First-principles data

Pd3Au3Sn2 (space group Amm2), on the lattice of Co3Au3Sn2; WC; calculated energy gap: 0.00 eV
AuNa₂ (space group I4/mcm, tetragonal); PBEsol; calculated energy gap: 0.00 eV
L12 Pb₃La (space group Pm3̄m, cubic), (001) in-plane biaxial strain of +1%; r²SCAN+SOC; calculated energy gap: 0.00 eV [measured: unstrained Pb3La (Pm-3m): band gap 0 eV (a metal, no gap)]
Sc₅N₄P (space group C2/m, monoclinic); LDA (VWN); calculated energy gap: 0.00 eV
zinc silicon nitride (space group R3m, rhombohedral); LDA; calculated energy gap: 0.99 eV
K₂Br₃ (space group R3̄c, rhombohedral), at a pressure of 4 GPa; PBE; calculated energy gap: 0.00 eV
cadmium sulfide (space group P6₃mc, hexagonal), lattice fixed to that of CdSe; PBE0@PBE; calculated energy gap: 2.50 eV [measured: unstrained CdS (greenockite, P63mc): band gap 2.4 eV]
NaAlTe2 (space group I4/mcm), -1.5% biaxial strain in the (001) plane; HSE06@PBE; calculated energy gap: 1.85 eV
Ag₄NaBr₅ (space group C2/m, monoclinic), (001) in-plane biaxial strain of +0.8%; PBE; calculated energy gap: 1.12 eV
δ-WN (space group P-6m2), +1.5% uniaxial strain along [11-20], other dimensions held; PBEsol; calculated energy gap: 0.00 eV
ordered ScTe₀.₅Se₀.₅ (space group P3m1, trigonal); vdW-DF2; calculated energy gap: 0.00 eV
SiO2 (space group Ima2), at 8 GPa; HSE06@PBE; calculated energy gap: 7.67 eV [measured: SiO2 (α-quartz, P3121) at ambient pressure: band gap 8.9 eV]
α-Pd₃Nb, (100) in-plane biaxial strain of +0.8%; r2SCAN; calculated energy gap: 0.00 eV
BiNaF₂Br₂ (space group P4mm, tetragonal), (001) in-plane biaxial strain of +2%; PBE; calculated energy gap: 1.72 eV
phenacite-type germanium nitride; HSE06; calculated energy gap: 3.24 eV
BC8 carbon; PBE; calculated energy gap: 2.62 eV [measured: C (diamond II, Fd-3m): band gap 5.47 eV]